First-principles data

With DFT-PBE, we obtain for Sr2ScTaO6 (space group Pmm2) (remark: doubtful) an electron effective mass m* of 0.55 mₑ.
With PET-OMAD-S+D3(BJ) (machine-learned potential), we obtain for rhombohedral Sn3SSe5 (space group R3, no. 146) (-1.5% biaxial strain in the (0001) plane) a total energy per atom referenced to zero strain of 3.189 meV/atom and a mean in-plane normal stress in the tension-positive convention of -1.520 GPa.
With DFT (LDA), we obtain for rhombohedral GaBAsP (space group R3m, no. 160) (+1.5% uniaxial strain along [1-100]) a lowest Γ-point phonon frequency excluding acoustic modes (imaginary reported as negative) of 99.89 cm^-1.
With DFT-PBEsol, we obtain for orthorhombic ordered Ga0.75Al0.25P (space group Pmm2, no. 25) (remark: doubtful) an electron effective mass m* of 0.31 mₑ.
With DFT-PBEsol, we obtain for orthorhombic ordered Zr0.5Ti0.5O2 (space group Cmmm, no. 65) (+1% biaxial strain in the (001) plane) a volume per atom of 11.7 Å^3/atom.
Calculations on orthorhombic HfZrGe2O8 (space group Amm2, no. 38) (on the lattice of HfZrTi2O8) with DFT (LDA) yield an electron effective mass m* of 0.23 mₑ.
With DFT-PBE, we obtain for GeSi5C6 (space group P3m1) (+3% uniaxial strain along [11-20]) a directional harmonic mean hole mass ⟨1/m_h*⟩⁻¹ of 0.588 mₑ.
Calculations on orthorhombic Y3Sc4GaN8 (space group Pmmm, no. 47) (+2% uniaxial strain along [100], other dimensions held) with DFT-PBEsol yield a total energy per atom referenced to zero strain of 5.468 meV/atom and a longitudinal stress in uniaxial tension (+) or compression (−) of 7.017 GPa.
With DFT-PBEsol, we obtain for Cs2AgInCl6 double perovskite a lattice parameter along the a axis of 10.38 Å, a ρ_calc of 4.160 g cm⁻³ and a mean nearest-neighbor separation of 2.773 Å. When it is measured, a = 10.47 Å (cubic double perovskite (elpasolite), 300 K, powder XRD).
With DFT-PBEsol, we obtain for zincblende InN a ρ_calc of 6.929 g cm⁻³, a mean nearest-neighbor separation of 2.156 Å, a lattice parameter along the a axis of 4.980 Å and a shortest interatomic distance involving In of 2.156 Å. Experimentally, it has a density of 6.97 g/cm³ (cubic, X-ray) and a = 5 Å (zincblende, 298 K).
Calculations on tetragonal PbAl2HfO6 (space group P4/mmm, no. 123) with MACE-MPA-0 (machine-learned potential) yield a lowest Γ-point phonon frequency excluding acoustic modes (imaginary reported as negative) of -188.1 cm^-1.
Calculations on tetragonal MgZrOs2C4 (space group P4mm, no. 99) (+2% biaxial strain in the (110) plane, other dimensions held) with DFT-PBE yield a density of states within about 0.2 eV of the Fermi energy of 0.543 states/eV per atom and a mean in-plane normal stress in the tension-positive convention of 7.960 GPa.
Calculations on orthorhombic ordered CuIn0.5Al1.5 (space group Fmm2, no. 42) with MACE-MPA-0 (machine-learned potential) yield a volume per atom of 16.2 Å^3/atom.
Calculations on tetragonal CoNiAl2 (space group P4/mmm, no. 123) with DFT-PBE yield a density of states within about 0.2 eV of the Fermi energy of 0.500 states/eV per atom, a spin polarisation in the vicinity of the Fermi level of 17.49 % and a largest atomic spin magnetic moment of 0.509 μ_B.
Calculations on rhombohedral TaNbV3Mn (space group R3m, no. 160) (+2% biaxial strain in the (0001) plane, other dimensions held) with WC yield a density of states within about 0.2 eV of the Fermi energy of 0.520 states/eV per atom.
Calculations on cubic Na2O (space group Pn-3m, no. 224) with optB88-vdW yield a C11 of 25.77 GPa, a C12 of 32.89 GPa and a C44 of 13.46 GPa.